Calculated properties

Formula & Symmetry & Case & observed & Method & Remark & Result \\
\hline
YCoF6 & R-3, No. 148 & - & - & WC & - & DOS spin polarization near E_F -100 %; largest atomic spin magnetic moment 3.127 μ_B \\
orthorhombic osmium diboride & - & - & volume = 9.14 Å³/atom (diffraction) & optPBE-vdW & - & volume per atom 9.4 Å^3/atom \\
Sn3CdS4 & P-43m, No. 215 & - & - & r²SCAN & - & volume per atom 31.8 Å^3/atom \\
CsBe4As3 & P4/mmm, No. 123 & - & - & MACE-MPA-0 (machine-learned potential) & - & volume per atom 19.0 Å^3/atom \\
CdHg3Te4 & I-42m & +2% biaxial strain in the (100) plane & - & HISS+SOC & - & computed E_gap 0.24 eV \\
YPt3B2 & P6/mmm, No. 191 & in the YRu3B2 lattice & - & HSE12s & - & electronic density of states near the Fermi level (within about 0.2 eV) 0.547 states/eV per atom \\
orthorhombic CaTiO3 & Pnma & - & electronic permittivity = 6 (from n squared), refractive index = 2.38 (perovskite, at 589 nm, single value) & PBEsol & - & lowest optical phonon frequency at Γ (imaginary shown as negative) 53.78 cm⁻¹; mean clamped-ion dielectric constant 6.335; zero-frequency electronic refractive index (directional average) 2.517 \\
CaB2S4 & Cccm & - & - & MS-PBEl & doubtful & hole effective mass m_h* harmonically averaged over directions 0.692 m_e \\